formula; symmetry; case; measured; theory; remark; average volume per atom [Å³ per atom]
rhombohedral BiAuAsBr; R3m; [11̄00] axis strained uniaxially by -0.8%; -; PBE+D3(BJ); -; 27
monoclinic ordered In₀.₅Al₀.₅GaS₃; Cm; [010] axis strained uniaxially by +0.75%; -; PBEsol; -; 20
monoclinic HfGeN₂; C2/m; -; -; PET-MAD-S 1.6 (machine-learned potential); -; 13
orthorhombic Ni₂CoMn; Pmmm; ε_biax = -2.4% in the (001) plane; -; SevenNet-0 (machine-learned potential); not the ground state; 11
AlCu; P-6m2; +1% uniaxial strain along [1-100]; unstrained AlCu (C2/m): volume = 14.03 Å³/atom (diffraction); r²SCAN; -; 13
orthorhombic CaLiN; Pnma; ε_biax = +1% in the (001) plane; -; vdW-DF; -; 15
MgZn3O4; Pmc21; Pmc21 order with 33% unlike pairs; -; rigid-ion Morse (force field); -; 12
Ca2TiPbO6; Amm2; -; -; PBE; -; 14